DFT results

rhombohedral Y$_3$InS$_6$ [No. 146]; strained cells' levels (r2SCAN, without spin-orbit coupling); electrons' deformation potential: 0.5 eV
rhombohedral Bi$_2$MgSe$_4$ [No. 166]; HSE06 hybrid DFT; theoretical least direct gap: 1.20 eV
tetragonal Y₅AuTe₄ [No. 87]; Boltzmann equation in r2SCAN+rVV10; share of the lattice thermal conductivity that is tunnelling between modes at 300 K by the Boltzmann equation in r2SCAN: 2.73 %; mean width of the phonons, as a share of their frequency, at 300 K by the Boltzmann equation in r2SCAN: 0.94 %
tetragonal GaSb [No. 139]; r2SCAN meta-GGA; energy of formation: 0.1 eV/atom; vs lab value: GaSb (F-43m): formation enthalpy = -9.9 kcal/mol (298 K)
monoclinic Ag$_3$VO$_4$ [No. 15]; r2SCAN meta-GGA; volume: 14 Å³/atom; vs lab value: volume = 14.55 Å³/atom (153 K, diffraction)
FePtO4 [Cmmm]; r2SCAN+U; density: 8.13 g/cm³; energy above competing phases: 21 meV/atom; states at Fermi level: 0.41 per eV per atom
tetragonal ordered ZnTe$_{0.2}$Se$_{0.8}$ [No. 82]; r2SCANh; theoretical band gap: 2.4 eV
monoclinic HfNi$_3$Ge$_2$ [No. 12]; a calculation of the electrons' pair interaction (RPA screening on LDA's bands, with Morel-Anderson retardation); Coulomb repulsion μ* for phonons of 25 meV: 0.11